[SCAN+rVV10] CaZrZnGa (F-43m): volume = 20.4 Å³/atom
[DFT (PBEsol)] Ba3PtO4 (I4/mmm), -1% biaxial strain in the (001) plane: volume = 17.4 Å³/atom
[WC] L12 TiAl3 (Pm-3m): volume = 15.5 Å³/atom
[r2SCAN meta-GGA] Ga2O3 (Pbcn), +0.5% biaxial strain in the (010) plane: volume = 9.4 Å³/atom [experiment: unstrained Ga2O3 (C2/m): volume = 10.44 Å³/atom (273 K, diffraction)]
[r2SCAN meta-GGA] GeSnO3 (R-3c): volume = 12.5 Å³/atom
[HSE06 hybrid DFT] D019 Fe3Sn (P63/mmc), -2.4% biaxial strain in the (0001) plane: volume = 14.4 Å³/atom [experiment: unstrained Fe3Sn (P63/mmc): volume = 13.98 Å³/atom (diffraction)]
[MACE-MPA-0 (machine-learned potential)] Ca1 O3 Zr1 (R-3c): volume = 13.6 Å³/atom [experiment: Ca1 O3 Zr1 (Pm-3m): volume = 12.99 Å³/atom (diffraction)]
[WC] cubic Ni4N, +1.2% biaxial strain in the (001) plane: volume = 10.2 Å³/atom